DFT results

Q: What does r2SCAN give for HfAg5Sn2 intermetallic (space group Pmm2) (-1% biaxial strain in the (100) plane)?
A: The longest distance from Hf to its first shell of neighbours is 3.237 Å and the strain normal to the (100) plane is 0.969 %.

Task: estimate the SCAN result for PtNiAl2 intermetallic (space group P21) (-0.8% biaxial strain in the (010) plane).
Answer: energy relative to the unstrained cell 1.952 meV/atom and mean in-plane stress, positive in tension -3.001 GPa

Task: estimate the LAK result for Pb4GeSn3 (space group P2) (+2% uniaxial strain along [001]).
Answer: calculated band gap 0.0 eV

Task: estimate the PBE result for GeSnO4 (space group Cmmm).
Answer: elastic Debye temperature 585.8 K

When Al3GaO6 (alloy, R-3c) is measured, the band gap is 7.88 eV (film, XPS energy-loss onset).
Q: What does HSE06@PBE give for aluminum gallium oxide (Al3GaO6) (space group R3)?
A: The calculated band gap is 6.7 eV.

When RbCl (Fm-3m) is measured, the volume is 35.63 Å³/atom (diffraction).
Task: estimate the RPBE result for B1 RbCl.
Answer: volume 41 Å³/atom

Task: estimate the PET-OMAD-S (machine-learned potential) result for indium gallium aluminum antimonide (InGaAl2Sb4) (space group Pm).
Answer: shear modulus (Hill average) 26.53 GPa, Young's modulus (Hill average) 67.44 GPa, Poisson's ratio (Hill average) 0.271, Vickers hardness (empirical estimate) 4.005 GPa, longitudinal speed of sound in a polycrystal 4.120 km/s and transverse speed of sound in a polycrystal 2.308 km/s

Q: What does SCAN give for a sheet of MoSSe (-3% biaxial strain in its plane)?
A: The ionization energy is 5.7 eV.

Q: What does rVV10 give for Sc2Ge2Te5 (space group P-3m1) (-2% biaxial strain in the (0001) plane)?
A: The mean electron mass is 0.64 m_e.

Task: estimate the PET-OMat-S (machine-learned potential) result for barium lead zirconium oxide (BaPbZr2O6) (space group Amm2) (+2.4% biaxial strain in the (001) plane).
Answer: volume 16 Å³/atom

Q: What does PBEsol give for InAlAsBi (space group Pmm2) (-1% biaxial strain in the (100) plane)?
A: The volume is 29 Å³/atom.

Task: estimate the PBE result for molybdenum phosphide (MoP2) (space group C2/m) (+2.25% shear strain between [010] and [001]).
Answer: mean distance to the nearest neighbour 2.399 Å, shortest distance from Mo to its first shell of neighbours 2.473 Å and longest distance from Mo to its first shell of neighbours 3.167 Å

Experiment gives CoPt (P4/mmm) an ordered moment of 1.7 μB (for Co, on a powder).
Q: What does RPBE give for CoPt intermetallic (space group Pm-3m) (on the lattice of CoFe)?
A: The density of states within about 0.2 eV of the Fermi level is 1.666 states/eV per atom, the spin polarisation near the Fermi level is -67.49 % and the largest spin moment on one atom is 1.755 μB.

Q: What does r2SCAN give for a free-standing 2D crystal of W2SSe3 (+3% uniaxial strain in its plane, at right angles to a shortest lattice vector, other dimensions held) (remark: doubtful)?
A: The electron affinity is 3.9 eV.

Task: estimate the PBEsol result for RhCuAl4 intermetallic (space group I422) (+2.4% uniaxial strain along [001]).
Answer: lattice constant a 5.953 Å, lattice constant c 5.124 Å, density 5.018 g/cm³, mean distance to the nearest neighbour 2.561 Å, shortest distance from Al to its first shell of neighbours 2.561 Å and longest distance from Al to its first shell of neighbours 3.242 Å

Task: estimate the PBE result for Bi2Na2O3Se (space group Imm2).
Answer: volume 22 Å³/atom

Q: What does LAK give for tantalum silicide (TaSi2) (space group Fddd)?
A: The density of states within about 0.2 eV of the Fermi level is 0.219 states/eV per atom.

Task: estimate the GFN1-xTB (tight binding) result for Al3PAs2 (space group P3m1) (on the lattice of Ga3PAs2).
Answer: shear modulus (Hill average) 27.25 GPa, Young's modulus (Hill average) 67.30 GPa, elastic constant C11 83.81 GPa, elastic constant C12 25.68 GPa, elastic constant C13 18.80 GPa and elastic constant C33 86.50 GPa

Task: estimate the HSE06@PBE result for SnGeSi2O8 (space group P1) (+2.4% biaxial strain in the (001) plane, other dimensions held).
Answer: calculated band gap 5.0 eV

Task: estimate the PBEsol result for Ge7Si (space group P3m1).
Answer: volume 23 Å³/atom

Task: estimate the rev-vdW-DF2 result for SnSSe (space group P3m1) (P3m1 order with 10% unlike pairs).
Answer: volume 25 Å³/atom

Task: estimate the PBEsol result for C3Si (space group P-4m2) (+2% biaxial strain in the (001) plane).
Answer: lattice constant a 2.838 Å, lattice constant c 4.062 Å, density 3.254 g/cm³, mean distance to the nearest neighbour 1.705 Å, shortest distance from Si to its first shell of neighbours 1.838 Å and longest distance from Si to its first shell of neighbours 1.838 Å

In experiments on AlHf (Cmcm), a = 3.253, b = 10.831, c = 4.282 Å (quoted from Edshammar, on the paper's own axes) and the density is 8.97 g/cm³ (Bf type, powder, directly measured density).
Q: What does r2SCAN give for CrB-type AlHf (space group Cmcm)?
A: The lattice constant a is 3.239 Å, the lattice constant b is 10.80 Å, the lattice constant c is 4.276 Å, the density is 9.122 g/cm³ and the mean distance to the nearest neighbour is 2.741 Å.

Task: estimate the PBE+U result for Li3Cr3SiO8 (space group P2).
Answer: energy of formation -2.5 eV/atom